{"formula": "Hg4S2SeTe", "sg": "P-4m2", "xc": "HSEsol", "calculated band gap [eV]": 0.00}
{"formula": "In2Al4As5Sb", "sg": "P3m1", "case": "at 4 GPa", "xc": "B3PW91", "calculated band gap [eV]": 1.75}
{"formula": "BiNiO3", "sg": "Imma, #74", "xc": "PBEsol+DMFT", "calculated band gap [eV]": 0.00, "experiment": "BiNiO3 (triclinic distorted perovskite, P-1): band gap = 1.1 eV (powder, soft X-ray emission and absorption)"}
{"formula": "In2AsPS6", "sg": "Imm2, #44", "xc": "N12-SX", "calculated band gap [eV]": 2.13}
{"formula": "Zn3Ga2Se6", "sg": "R3, #146", "xc": "HSE06", "calculated band gap [eV]": 2.24}
{"formula": "Cs2Rb2AgAuP2", "sg": "C2, #5", "xc": "HSE06", "calculated band gap [eV]": 1.63}
{"formula": "C5H10N2O7P2", "sg": "P-1, #2", "case": "at 6 GPa", "xc": "HSE06+D3", "calculated band gap [eV]": 6.21}
{"formula": "Ti2RuGe2", "sg": "P4/mbm, #127", "xc": "PBEsol", "calculated band gap [eV]": 0.00}